Simulation summary

KCu3S2 (potassium copper sulfide) (C2/m, monoclinic); r2SCAN; formation energy: -0.58 eV per atom
beta-pyrochlore O6Os2Rb; vdW-DF2; v_L: 5.69 km/s; transverse sound velocity v_t: 3.31 km/s; T_Debye: 438 K; vs experiment: Debye temperature 186 K (β-pyrochlore)
tungsten tetraboride (P6_3/mmc, hexagonal); PBEsol; formation energy: -0.27 eV per atom
rock-salt tin telluride (Fm-3m, cubic); revPBE; a-axis lattice constant: 6.465 angstrom; vs experiment: a = 6.327 Å (β, cubic)
sodium hydride (Fm-3m, cubic); BEEF-vdW; a-axis lattice constant: 4.848 angstrom; vs experiment: a = 4.89 Å (rock salt)
V4O7 (P-1); r2SCAN+rVV10; V spin moment: 1.28 μB
cesium manganese bromide (P6_3/mmc, hexagonal); r2SCANh; a-axis lattice constant: 7.692 angstrom; c-axis lattice parameter: 6.483 angstrom; vs experiment: a = 7.618 Å (CsNiCl3 type)
chalcopyrite AgGaS2 (I-42d); r2SCAN+rVV10 (remark: without LO-TO splitting); highest-frequency Γ mode without LO–TO splitting: 367 cm-1; vs experiment: highest zone-centre phonon 368.3 cm⁻¹ (E(TO) mode)